Simulation summary

In the lab, Pt7Cu (Fm-3m) at ambient pressure shows a = 7.789 Å (diffraction). In the lab, Pt7Cu (kitagohaite, Ca7Ge type, Fm-3m) at ambient pressure shows a density of 19.958 g/cm³ (calculated from X-ray cell). With DFT-r2SCAN, we obtain for Pt7Cu intermetallic in Fm-3m, no. 225 (at 10 GPa) a lattice constant a of 7.722 Å, a density of 20.61 g/cm³, a mean distance to the nearest neighbour of 2.730 Å, a shortest distance from Cu to its first shell of neighbours of 2.730 Å, a longest distance from Cu to its first shell of neighbours of 2.730 Å and a change in volume of -3.417 %.

Experiment gives C16H10O4S10 (P-1) a = 8.117, b = 9.283, c = 14.75 Å (single crystal, 110 K, single-crystal X-ray diffraction, on the paper's own axes). With r²SCAN+D3(BJ), we obtain for C16H10O4S10 in P-1 (at 1 GPa) a lattice constant a of 7.851 Å, a lattice constant b of 9.119 Å, a lattice constant c of 14.41 Å, a density of 1.965 g/cm³, a mean distance to the nearest neighbour of 1.340 Å and a shortest distance from C to its first shell of neighbours of 1.083 Å.

Calculations on TiWO5 (titanium tungsten oxide) in Amm2, no. 38 (-1% biaxial strain parallel to (010)) with DFT-r2SCAN yield a lattice constant a of 3.724 Å, a lattice constant b of 3.824 Å, a lattice constant c of 12.59 Å, a density of 5.773 g/cm³, a mean distance to the nearest neighbour of 1.876 Å and a shortest distance from Ti to its first shell of neighbours of 1.863 Å.

Calculations on Se8Si3Sn in C2, no. 5 with DFT-HSE06 yield a lattice constant a of 8.504 Å, a lattice constant b of 9.376 Å, a lattice constant c of 8.534 Å, a density of 4.074 g/cm³, a mean distance to the nearest neighbour of 2.301 Å and a β of the conventional cell of 90.09 °.

Calculations on CaIrPtSn4Sr in Amm2, no. 38 (-1% biaxial strain parallel to (001)) with DFT-r2SCAN yield a lattice constant a of 7.569 Å, a lattice constant b of 4.329 Å, a lattice constant c of 11.42 Å, a density of 8.783 g/cm³, a mean distance to the nearest neighbour of 2.836 Å and a shortest distance from Sr to its first shell of neighbours of 3.144 Å.

With DFT-r2SCAN, we obtain for Y2TaNbO8 in Pnc2 (at 12 GPa) a lattice constant a of 5.099 Å, a lattice constant b of 4.490 Å, a lattice constant c of 12.67 Å, a density of 6.634 g/cm³, a mean distance to the nearest neighbour of 1.963 Å and a mean distance from the Y site to its 6 nearest neighbours of 2.208 Å.

As measured, ZrPtSi (Pnma) has a = 6.597, b = 3.902, c = 7.539 Å (quoted from experiment, on the paper's own axes). With DFT-r2SCAN, we obtain for ZrPtSi (zirconium platinum silicide) in Pnma, no. 62 (+1% [001] uniaxial strain) a lattice constant a of 6.616 Å, a lattice constant b of 3.899 Å, a lattice constant c of 7.640 Å, a density of 10.60 g/cm³, a mean distance to the nearest neighbour of 2.581 Å and a shortest distance from Pt to its first shell of neighbours of 2.490 Å.

As measured, unstrained MnN (I4/mmm) has a = 2.994, c = 4.175 Å (synchrotron powder X-ray diffraction). With DFT-PBEsol, we obtain for MnN in I4/mmm (-1% biaxial strain in the (001) plane) a lattice constant a of 2.875 Å, a lattice constant c of 4.063 Å, a density of 6.819 g/cm³, a mean distance to the nearest neighbour of 2.032 Å, a shortest distance from N to its first shell of neighbours of 2.032 Å and a longest distance from N to its first shell of neighbours of 2.033 Å.

Calculations on AgBaO4P in P-42c, no. 112 with DFT-r2SCAN yield a lattice constant a of 5.630 Å, a lattice constant c of 8.670 Å, a density of 4.111 g/cm³ and a mean distance to the nearest neighbour of 1.812 Å.

With DFT-r2SCAN, we obtain for Ca2RuO4 (calcium ruthenium oxide) in Cmce, no. 64 (at 4 GPa) a lattice constant a of 12.45 Å, a lattice constant b of 5.237 Å, a lattice constant c of 5.238 Å, a density of 4.769 g/cm³, a mean distance to the nearest neighbour of 2.055 Å and a shortest distance from O to its first shell of neighbours of 1.920 Å.

In the lab, MgN2Si (Pna21) shows a density of 3140 kg/m³ (ceramic, 300 K). With DFT-PBEsol, we obtain for chalcopyrite MgN2Si a lattice constant a of 4.609 Å, a lattice constant c of 7.994 Å, a density of 3.146 g/cm³, a mean distance to the nearest neighbour of 1.840 Å, a shortest distance from Si to its first shell of neighbours of 1.754 Å and a longest distance from Si to its first shell of neighbours of 1.754 Å.

With DFT-r2SCAN, we obtain for Ag4NiIn3 in P2/m (+1% biaxial strain in the (100) plane) a lattice constant a of 4.655 Å, a lattice constant b of 3.419 Å, a lattice constant c of 9.491 Å, a density of 9.282 g/cm³, a mean distance to the nearest neighbour of 2.771 Å and a shortest distance from Ag to its first shell of neighbours of 2.866 Å.

In the lab, SrCu2O2 (I41/amd) shows a = 5.48 Å (single crystal, X-ray diffraction) and a density of 5.51 g/cm³ (single crystal, direct density measurement). With DFT-r2SCAN, we obtain for SrCu2O2 (strontium copper oxide) in I41/amd, no. 141 a lattice constant a of 5.458 Å, a lattice constant c of 9.843 Å, a density of 5.589 g/cm³ and a mean distance to the nearest neighbour of 1.964 Å.

In experiments on TaCoTe2 (P21/c), a = 8.152, b = 6.265, c = 7.795 Å (298 K, powder X-ray diffraction, on the paper's own axes). With r²SCAN+D3(BJ), we obtain for TaCoTe2 in P21/c (at 6 GPa) a lattice constant a of 7.826 Å, a lattice constant b of 6.122 Å, a lattice constant c of 7.575 Å, a density of 10.24 g/cm³, a mean distance to the nearest neighbour of 2.505 Å and a shortest distance from Co to its first shell of neighbours of 2.473 Å.

With DFT-r2SCAN, we obtain for CuPt-ordered AsIn2Sb a lattice constant a of 4.481 Å, a lattice constant c of 21.98 Å, a density of 5.558 g/cm³, a mean distance to the nearest neighbour of 2.697 Å, a shortest distance from In to its first shell of neighbours of 2.646 Å and a longest distance from In to its first shell of neighbours of 2.837 Å.

With DFT-r2SCAN, we obtain for NbW2Mo8 intermetallic in C2/m, no. 12 (-1.6% biaxial strain parallel to (010)) a lattice constant a of 9.850 Å, a lattice constant b of 3.200 Å, a lattice constant c of 11.24 Å, a density of 11.94 g/cm³, a mean distance to the nearest neighbour of 2.708 Å and a shortest distance from Nb to its first shell of neighbours of 2.737 Å.

With DFT-r2SCAN, we obtain for B19 MoRh (-1% biaxial strain parallel to (100)) a lattice constant a of 4.436 Å, a lattice constant b of 2.711 Å, a lattice constant c of 4.768 Å, a density of 11.52 g/cm³, a mean distance to the nearest neighbour of 2.703 Å and a shortest distance from Mo to its first shell of neighbours of 2.703 Å.

Calculations on C2Mo2N3Ti3 in R3m, no. 160 (at 12 GPa) with DFT-r2SCAN yield a lattice constant a of 2.984 Å, a lattice constant c of 37.34 Å, a density of 6.946 g/cm³, a mean distance to the nearest neighbour of 2.099 Å, a shortest distance from Mo to its first shell of neighbours of 2.108 Å and a longest distance from Mo to its first shell of neighbours of 2.224 Å.

With DFT-PBEsol, we obtain for Mg7Zn in P-6m2 (+0.5% uniaxial strain along [1-100]) a lattice constant a of 6.248 Å, a lattice constant c of 5.020 Å, a density of 2.312 g/cm³, a mean distance to the nearest neighbour of 3.068 Å, a shortest distance from Mg to its first shell of neighbours of 3.042 Å and a longest distance from Mg to its first shell of neighbours of 3.196 Å.

With DFT-PBEsol, we obtain for Hf3TiFe8 intermetallic in R3m, no. 160 (remark: doubtful) a lattice constant a of 4.828 Å, a lattice constant c of 23.66 Å, a density of 10.75 g/cm³, a mean distance to the nearest neighbour of 2.537 Å, a shortest distance from Hf to its first shell of neighbours of 2.780 Å and a longest distance from Hf to its first shell of neighbours of 2.989 Å.

Calculations on TiIrGe (titanium iridium germanide) in P-6m2, no. 187 with DFT-r2SCAN yield a lattice constant a of 4.254 Å, a lattice constant c of 2.865 Å, a density of 11.57 g/cm³ and a mean distance to the nearest neighbour of 2.585 Å.

Experimentally, unstrained As2CuO4 (trippkeite, P42/mbc) has a = 8.59, c = 5.57 Å (single crystal, X-ray diffraction) and a density of 4.49 g/cm³ (single crystal). With r²SCAN+D3(BJ), we obtain for trippkeite (As2CuO4) (+0.75% biaxial strain parallel to (110)) a lattice constant a of 8.563 Å, a lattice constant c of 5.575 Å, a density of 4.507 g/cm³, a mean distance to the nearest neighbour of 1.812 Å, a shortest distance from As to its first shell of neighbours of 1.770 Å and a longest distance from As to its first shell of neighbours of 1.831 Å.

Calculations on PdTe5 in C2/m with DFT-r2SCAN yield a lattice constant a of 7.972 Å, a lattice constant b of 4.104 Å, a lattice constant c of 10.97 Å, a density of 6.896 g/cm³, a mean distance to the nearest neighbour of 2.812 Å and a β of the conventional cell of 93.23 °.

When PdSn4 (Ccce) is measured, a = 6.442, b = 11.445, c = 6.389 Å (on the paper's own axes). With DFT-PBEsol, we obtain for PdSn4 intermetallic in Ccce, no. 68 a lattice constant a of 6.426 Å, a lattice constant b of 11.43 Å, a lattice constant c of 6.408 Å, a density of 8.200 g/cm³ and a mean distance to the nearest neighbour of 2.778 Å.